First-principles data

| formula | symmetry | case | functional | remark | result | experiment |
|---|---|---|---|---|---|---|
| Pb₃Zr₂TiO₉ | P3m1, No. 156 | neutral Ti on the Pb site (Ti_Pb) (site 2 of 3), 30-atom cell, from the pure elements | GGA-PBEsol | - | E_form -0.20 eV | - |
| Ba₂HgP₂ | Cmc2₁, No. 36 | - | r²SCAN | - | formation energy -0.99 eV/atom | - |
| Pt3Ag2 | I4/mmm | (001) surface, 10.1 Å film | r²SCAN+SOC | doubtful: it includes the strain energy of another functional's geometry | surface energy γ 1.09 J/m2 | - |
| Ba₃GeO | Pm3̄m, No. 221 | - | HSEsol | - | calculated energy band gap 0.00 eV | Ba3GeO (orthorhombic inverse perovskite, Pnma): band gap 0.58 eV (ceramic, 300 K, diffuse reflectance) |
| PdZn₅ | - | (010)-oriented film, about 12 Å thick, with In for the outermost Zn | HSE | - | electronic DOS in a window of about ±0.2 eV centered on the Fermi energy 0.231 states/eV per atom | - |
| 2H-NbTe2 | P63/mmc | - | DFT-LDA | - | cell volume per atom 24.4 Å^3/atom | NbTe2 (C2/m): volume 26.20 Å³/atom (diffraction) |
| W₂S₃Se | Pc, No. 7 | ultrathin sheet, 2 layers | vdW-DF3-opt2 | doubtful | electron affinity 3.73 eV | - |
| (101̄1)-oriented hcp Ni surface | - | 7.5 Å film | vdW-DF2 | - | electronic DOS in a window of about ±0.2 eV centered on the Fermi energy 2.199 states/eV per atom; degree of spin polarisation around EF -85.21 %; largest local spin magnetic moment μ_spin 0.708 μB | - |
| (100)-oriented CoNi surface | Pnma, No. 62 | 8.5 Å film | r²SCAN+rVV10 | - | work function 4.84 eV | - |
| (001)-oriented SiSn surface | P4₃22, No. 95 | 4.5 Å film, hydrogen-capped | vdW-DF-cx | - | valence band maximum below the vacuum level 5.51 eV | - |
| (110)-oriented BaNb₂O₆ surface | C2/m, No. 12 | 10.8 Å film | HSE | - | calculated minimum direct band gap 5.402 eV | bulk BaNb2O6 (C2221): band gap 3.77 eV (powder, diffuse reflectance) |
| (112̄0)-oriented Ni₃Si₄ surface | R3̄m, No. 166 | 9.0 Å film | DFT-LDA | - | work function 5.09 eV | - |
| Li₂PbSnS₂Se₂ | C2, No. 5 | - | MS2 | - | calculated largest gap near EF 2.091 eV; calculated E_gap (HOMO-LUMO) 2.091 eV | - |
| Ba6SSe3Te2 | C2/m | neutral Ba vacancy (next to 2 S, 3 Se and 1 Te), 36-atom cell | r²SCAN50 | - | calculated largest gap near EF 2.261 eV; largest local spin magnetic moment μ_spin 0.730 μB | - |
| Sn₃Si₈C₃ | Cm, No. 8 | neutral vacancy on the Si sublattice (V_Si) (site 3 of 8), 42-atom cell, from the pure elements | AM05 | doubtful: it includes the strain energy of another functional's geometry | E_form 0.10 eV | - |
| Fe₃Al₂Si | P3̄m1, No. 164 | Cu on the Fe site (Cu_Fe) (8-fold site), 1 in 27 | GGA-PBEsol | - | length of lattice vector a 3.955 angstrom; c-axis lattice parameter 4.868 angstrom; avg. dopant–NN distance (8 neighbors) 2.483 angstrom; ΔV/V (per-atom volumes) 0.362 % | - |